Calculated properties

Crystal & Space group & System & Method & Remark & Theoretical bandgap [eV] & expt. \\
\hline
AgF$_4$P & P4/mmm, #123 & - & r²SCAN+SOC & - & 1.40 & - \\
Ga$_3$P$_2$Sb & I$\bar{4}$m2, #119 & - & DD-PBE0 & - & 0.85 & Ga3P2Sb (alloy, F-43m): band gap = 1.7 eV (film, spectroscopic ellipsometry) \\
OS$_5$SrTa$_2$ & Cm, #8 & under uniaxial strain of +2% in the [001] direction & HSE06 & - & 2.09 & - \\
Cu$_2$NiO$_4$Si & P2/m, #10 & under uniaxial strain of +0.8% in the [001] direction & PBE0 & - & 3.69 & - \\
LaYAgZn & F-43m & - & SOGGA & - & 0.00 & - \\
Ba3P2O2Se6 & P-3m1 & +0.75% biaxial strain in the (0001) plane & r²SCAN & - & 1.45 & - \\
As$_6$B$_7$N & R3, #146 & - & r²SCAN+D4 & - & 1.79 & - \\
F & I4/m, #87 & P = 0.5 GPa & r²SCAN+D3(BJ) & doubtful & 4.01 & - \\
AlSeSi & R$\bar{3}$m, #166 & - & optB88-vdW & - & 1.25 & - \\
C$_2$KPtRb & P3m1, #156 & - & HSE06 & - & 1.76 & - \\
AgAl$_4$Ni$_3$ & Cmmm, #65 & - & WC & - & 0.00 & - \\
AsGa$_3$N$_3$Sb & P3m1, #156 & - & LDA & - & 0.00 & - \\
InLa$_2$O$_6$Ti & R$\bar{3}$, #148 & - & PBEsol & doubtful: the gap is so narrow that the bands may be crossed or inverted & 0.05 & - \\
Cd2SnGeP4 & I-4 & +2.4% biaxial strain in the (100) plane & HSE06 & - & 1.20 & - \\
AlGa$_2$Ir$_3$ & P4/mmm, #123 & - & r²SCAN & - & 0.00 & - \\
TiRhGe & P63/mmc & - & PBEsol+SOC & - & 0.00 & - \\
Cu$_2$HgSe$_2$Te$_2$Zr & Fmm2, #42 & +1% biaxial strain parallel to (100) & HSE06 & - & 0.98 & - \\
RuCo2Ga & Fm-3m & on the lattice of FeCo2Ga & HSE06 & - & 0.00 & - \\
AsGa$_4$N$_2$P & I$\bar{4}$, #82 & - & r²SCAN+SOC & - & 1.36 & - \\
Li4CuNI2 & Immm & - & r²SCAN & - & 1.52 & - \\
orthorhombic Se$_2$Si & - & - & HSE06+D3(BJ) & - & 2.67 & Se2Si (phase not stated): band gap = 2.4 eV \\
CdGeK$_2$Te$_4$ & I$\bar{4}$, #82 & - & DD-RSH-CAM & - & 2.20 & - \\
AgAuHfZn & F$\bar{4}$3m, #216 & cell parameters taken from HfAuCuZn & HSE06 & - & 0.00 & - \\
Al5AsSb4 & I-4 & at 0.5 GPa & GW (G0W0 from HSE06) & - & 1.89 & - \\
F$_2$LiMn$_3$S$_4$ & P$\bar{3}$m1, #164 & - & LDA+U & - & 0.00 & - \\
Ga$_6$O$_{12}$Sr$_4$Te & I$\bar{4}$3m, #217 & - & HSE06 & - & 3.19 & - \\
Pd2AgGa & P4/mmm & - & r²SCAN & - & 0.00 & - \\
Cu$_7$Ni & Fm$\bar{3}$m, #225 & - & HSE06 & - & 0.00 & - \\
AlAsOSi & P4/nmm, #129 & - & AM05 & - & 0.00 & - \\
Br$_2$HLa & R3m, #160 & cell parameters taken from LaHCl$_2$ & HSE06+D3 & - & 4.74 & - \\
BCNa & P6$_3$/mmc, #194 & -1.5% biaxial strain parallel to (0001) & r²SCANh & - & 1.75 & - \\
InO$_4$Rb$_2$Tl & P2/m, #10 & -1% biaxial strain parallel to (010) & r²SCAN0 & - & 3.48 & - \\